Simulation summary

Compound	Symmetry	System	Functional	Remark	Result	expt.
Sr$_{2}$TeBr$_{2}$	No. 164	-	HSE06+D3(BJ)	-	calculated largest gap near E$_{F}$ 3.747 eV; calculated gap between the highest occupied and lowest unoccupied levels 3.747 eV	-
Cd$_{2}$Cs$_{2}$OSe$_{2}$	No. 12	bromine on the selenium site, site fraction 1/8	hybrid DFT (HSE06)	-	calculated largest gap near E$_{F}$ 2.281 eV; calculated gap between the highest occupied and lowest unoccupied levels 0.000 eV	-
Li2MnF5	C2/c	neutral Li interstitial, 32-atom cell	DD-r2SCANH	-	calculated largest gap near E$_{F}$ 5.600 eV; calculated gap between the highest occupied and lowest unoccupied levels 5.600 eV; M$_{tot}$ per cell 1 μB; maximum atom-resolved spin moment 4.674 μB	-
GeGa$_{4}$Se$_{7}$	No. 7	chlorine on the selenium site (site 2 of 7), site fraction 1/28	hybrid DFT (HSE06)	doubtful: a missing or small moment may come from starting with too little spin, or none	calculated largest gap near E$_{F}$ 2.090 eV; calculated gap between the highest occupied and lowest unoccupied levels 0.000 eV	-
HfTi4S10	P-3m1	neutral Ti vacancy (site 1 of 2), 45-atom cell	HSE06+D3(BJ)	-	calculated largest gap near E$_{F}$ 0.824 eV; calculated gap between the highest occupied and lowest unoccupied levels 0.824 eV	-
AlIn$_{5}$P$_{5}$Sb	No. 156	-	r2SCAN50	-	calculated largest gap near E$_{F}$ 2.357 eV; calculated gap between the highest occupied and lowest unoccupied levels 2.357 eV	-
MoHfO$_{4}$	No. 141	-	r2SCAN0	-	calculated largest gap near E$_{F}$ 4.545 eV; calculated gap between the highest occupied and lowest unoccupied levels 4.545 eV; maximum atom-resolved spin moment 1.482 μB	-
Zn$_{5}$Mg$_{3}$S$_{5}$Se$_{3}$	No. 156	iodine on the selenium site (site 3 of 3), site fraction 1/12	DFT (r2SCAN)	-	calculated largest gap near E$_{F}$ 2.008 eV; calculated gap between the highest occupied and lowest unoccupied levels 0.000 eV	-
ordered SnS$_{0.75}$Se$_{1.25}$	No. 156	arsenic on the selenium site (site 2 of 5), site fraction 1/15	DSH	doubtful: a missing or small moment may come from starting with too little spin, or none	calculated largest gap near E$_{F}$ 0.764 eV; M$_{tot}$ per cell 0.000 μB; maximum atom-resolved spin moment 0.000 μB	-
ordered In$_{0.5}$Ga$_{0.5}$N	No. 38	neutral nitrogen vacancy (site 4 of 5), cell size N$_{atoms}$ = 32	r2SCAN+D4	-	calculated largest gap near E$_{F}$ 1.564 eV; calculated gap between the highest occupied and lowest unoccupied levels 0.000 eV	In0.5Ga0.5N (alloy, wurtzite, P63mc): band gap = 1.75 eV (film, 295 K, optical absorption)
PtHf$_{2}$S$_{4}$Se$_{2}$	No. 156	neutral selenium on the sulfur site (site 1 of 4), cell size N$_{atoms}$ = 36	vdW-DF2	-	calculated largest gap near E$_{F}$ 0.463 eV; calculated gap between the highest occupied and lowest unoccupied levels 0.463 eV	-
Al$_{3}$InP$_{3}$As	No. 1	gallium on the aluminum site (site 2 of 3), site fraction 1/12	DFT (LDA)	-	calculated largest gap near E$_{F}$ 1.445 eV; calculated gap between the highest occupied and lowest unoccupied levels 1.445 eV	-
Sc$_{4}$N$_{2}$Te$_{3}$	No. 62	yttrium on the scandium site (9-fold site), site fraction 1/16	GW (G0W0@r2SCAN)	-	calculated largest gap near E$_{F}$ 2.209 eV; calculated gap between the highest occupied and lowest unoccupied levels 2.209 eV	-
InTeI	C2/m	neutral Te-on-I antisite, 36-atom cell	r2SCAN+D3(BJ)	-	calculated largest gap near E$_{F}$ 0.548 eV; calculated gap between the highest occupied and lowest unoccupied levels 0.548 eV	-
CrScS$_{3}$	No. 148	calcium on the scandium site, site fraction 1/6	DD-r2SCANH	-	calculated largest gap near E$_{F}$ 1.395 eV; calculated gap between the highest occupied and lowest unoccupied levels 0.032 eV; M$_{tot}$ per cell 17 μB; maximum atom-resolved spin moment 2.928 μB	-
rock-salt BaO	-	-	hybrid DFT (HSE06)	-	calculated largest gap near E$_{F}$ 3.305 eV; calculated gap between the highest occupied and lowest unoccupied levels 3.305 eV	band gap = 4.0 eV (rocksalt)
BiNi$_{2}$Sc$_{2}$Sb	No. 160	neutral nickel on the scandium site (10-fold site), cell size N$_{atoms}$ = 24	DFT (r2SCAN)	-	calculated largest gap near E$_{F}$ 0.223 eV; calculated gap between the highest occupied and lowest unoccupied levels 0.000 eV	-
Y2SSe2	Cmcm	neutral He interstitial, 30-atom cell	hybrid DFT (HSE06)	-	calculated largest gap near E$_{F}$ 1.415 eV; calculated gap between the highest occupied and lowest unoccupied levels 1.415 eV	-
BiScBa$_{2}$O$_{6}$	No. 148	neutral oxygen vacancy, cell size N$_{atoms}$ = 30	hybrid DFT (HSE06)	-	calculated largest gap near E$_{F}$ 2.530 eV; calculated gap between the highest occupied and lowest unoccupied levels 2.530 eV	-
Zn$_{2}$SiO$_{4}$-V	No. 74	gold on the silicon site, site fraction 1/4	HSEsol	-	calculated largest gap near E$_{F}$ 1.843 eV; calculated gap between the highest occupied and lowest unoccupied levels 1.176 eV; M$_{tot}$ per cell 1 μB; maximum atom-resolved spin moment 0.343 μB	undoped Zn2SiO4 (willemite, R-3): band gap = 5.4 eV
SnZrHfSe$_{6}$	-	tantalum on the zirconium site in a sheet, site fraction 1/4	DFT (PBEsol)	-	calculated largest gap near E$_{F}$ 0.361 eV; calculated gap between the highest occupied and lowest unoccupied levels 0.000 eV	-
CuInTe2	I-42d	S substituting for Te, 1 in 16	r2SCAN+D3(BJ)	-	calculated largest gap near E$_{F}$ 0.424 eV; calculated gap between the highest occupied and lowest unoccupied levels 0.424 eV	undoped CuInTe2 (I-42d): band gap = 0.95 eV
LaSb$_{5}$O$_{12}$	No. 166	bismuth on the antimony site (6-fold site), site fraction 1/10	v2-sregTM	-	calculated largest gap near E$_{F}$ 2.417 eV; calculated gap between the highest occupied and lowest unoccupied levels 2.417 eV	-
ScTl2InBr6	R3	Cl substituting for Br (site 2 of 2), 1 in 18	HISS	-	calculated largest gap near E$_{F}$ 3.851 eV; calculated gap between the highest occupied and lowest unoccupied levels 3.851 eV	-